DFT results

We ran DFT (PBEsol) on TaNbW6 (Cmmm) (remark: doubtful: it relaxed to a cell whose proportions differ from the given one's by over 8%) and found that its heat of formation is -0.08 eV atom⁻¹.

When Ag7Ni (C2/m, monoclinic) is calculated with HISS, the density of states within about 0.2 eV of the Fermi energy is 0.253 states/eV per atom.

We ran SevenNet-l3i5 (machine-learned potential) on V3NbNi2 (P4/mmm, tetragonal) and found that its incompressibility is 190 GPa.

When AlNb2Mo (P4/mmm) is calculated with DFT (PBEsol) (remark: without LO-TO splitting), the maximum zone-center phonon frequency (no LO-TO splitting) is 303 cm⁻¹.

We ran SevenNet-l3i5 (machine-learned potential) on Fe2CoNi8 (C2/m, monoclinic) and found that its heat of formation is -0.07 eV atom⁻¹.

We ran MACE-MPA-0 (machine-learned potential) on γ-TaNO (-0.8% biaxial strain in the (100) plane) and found that its strain energy is 1.730 meV per atom and its avg. in-plane stress (+ = tension) is -2.492 GPa.

We ran hybrid DFT (HSE06) on SiO2 (Cc, monoclinic) and found that its unit-cell parameter a is 5.102 Å, its unit-cell edge length b is 8.779 Å, its length of lattice vector c is 8.392 Å, its crystal density is 2.124 g/cm3, its mean NN distance is 1.605 Å and its conventional unit-cell parameter β is 91.18 °. Experimentally, it has a = 18.49, b = 4.991 Å (single crystal, single-crystal X-ray diffraction, on the paper's own axes) and a density of 2.27 g/cm³ (tridymite (monoclinic)).

When MgScSi6 (P4/mmm, tetragonal) is calculated with DFT (r2SCAN), the crystal density is 3.175 g/cm3, the mean NN distance is 2.734 Å, the unit-cell parameter a is 5.609 Å, the length of lattice vector c is 3.952 Å and the average Si-site bond length (12 nearest neighbors) is 2.802 Å.

We ran hybrid DFT (HSE06) on ScGaBr6 (Fm-3m, cubic) and found that its volume is 34.7 A^3/atom.

We ran DFT (r2SCAN) on SrPbO3 (R-3c, rhombohedral) and found that its electron band mass is 0.47 m0.

We ran hybrid DFT (HSE06) on PbBi2ZrO6 (R3, rhombohedral) (on the lattice of CaBi2ZrO6) and found that its mean NN distance is 2.174 Å and its average Pb-site bond length (6 nearest neighbors) is 2.515 Å.

We ran r2SCAN+SOC on Sc2AuIn (P4/mmm, tetragonal) and found that its volume is 20.9 A^3/atom.

We ran DFT (PBEsol) on Eu2Zn7Al (P-4m2) (+2% uniaxial strain along [110], other dimensions held) and found that its mean NN distance is 2.644 Å, its shortest Al–neighbor distance in the first coordination shell is 2.562 Å and its longest Al bond length in the first coordination shell is 2.562 Å.

We ran PBEsol+DMFT on LiRhSi2 (P2_1/m, monoclinic) and found that its theoretical band gap is 0.00 eV.

We ran DFT (r2SCAN) on ZrPd2O6 (P-31m, trigonal) and found that its heat of formation is -1.55 eV atom⁻¹.

We ran MACE-MPA-0 (machine-learned potential) on MgIrRuMnC (Pmmm, orthorhombic) (remark: not the ground state; without LO-TO splitting) and found that its maximum zone-center phonon frequency (no LO-TO splitting) is 524 cm⁻¹.

We ran DFT (PBEsol) on Cu2TlBSe4 (Ama2) and found that its heat of formation is -0.10 eV atom⁻¹.

We ran MACE-MPA-0 (machine-learned potential) on Mg5CrNi2O8 (P4/mmm, tetragonal) and found that its C44 is 114.8 GPa, its VRH Poisson's ratio is 0.236, its vL (polycrystal) is 7.979 km/s, its isotropic aggregate VS is 4.691 km/s and its Debye temperature derived from elastic moduli is 724.7 K.

When Al5Ga3N8 (C222, orthorhombic) is calculated with mBJ, the median energy of optical transitions is 9.835 eV.

When Fe2Si (P-3m1, trigonal) (-0.8% uniaxial strain along [0001]) is calculated with DFT (r2SCAN) (remark: doubtful), the magnetization M is 0.66 μB per atom.

When Pb3HgTe4 (P4/mmm, tetragonal) (at 8 GPa) is calculated with DFT (r2SCAN), the volume is 29.1 A^3/atom.

We ran SevenNet-l3i5 (machine-learned potential) on Lu2SnO (P4/nmm, tetragonal) (+1.5% uniaxial strain along [110]) and found that its volume is 20.5 A^3/atom.

When MnRh2Ge4 (P4/mmm) is calculated with SevenNet-l3i5 (machine-learned potential), the volume is 15.8 A^3/atom.

When Co5Ga6 (Immm, orthorhombic) is calculated with PET-OMat-S (machine-learned potential), the wavenumber of the lowest-lying optical phonon at the Brillouin zone centre (negative if imaginary) is 102.0 cm⁻¹.